DFT results

crystal & symmetry & system & method & result & measured \\
\hline
Zn2SnS4 & I-4 & - & r2SCAN+rVV10 & computed band gap 1.93 eV & - \\
Nb3As & Pm-3n & (210) surface & r²SCAN & surface energy per unit area 2.09 J m⁻² & - \\
orthorhombic Cu2ZnTiSe4 & Pmn21, no. 31 & - & r²SCAN & formation energy per atom -0.71 eV atom⁻¹ & - \\
orthorhombic Ag3Sn & Pmmn, no. 59 & - & LDA & volume per atom 17.5 Å³ per atom & volume = 18.49 Å³/atom (diffraction) \\